Compound; Symmetry; Case; lab value; Functional; E_vac − E_VBM [eV]
ceria (cerium dioxide); Fm-3m, cubic; (111) face, 9.3-Å-thick slab; CeO2 (Fm-3m): ionisation energy = 7.7 eV (film, (111) face, photoelectron spectroscopy); optB88-vdW; 6.4
PtRb2H6; Fm-3m, cubic; (110) face, 8.9-Å-thick slab; -; sX-LDA; 6.0
baddeleyite-type TaNO; -; (100) face, 4.9-Å-thick slab; -; r²SCAN; 6.9
In2Al3P4Sb; R3m; (11-20) surface, 6.1 Å film; -; TASK; 5.3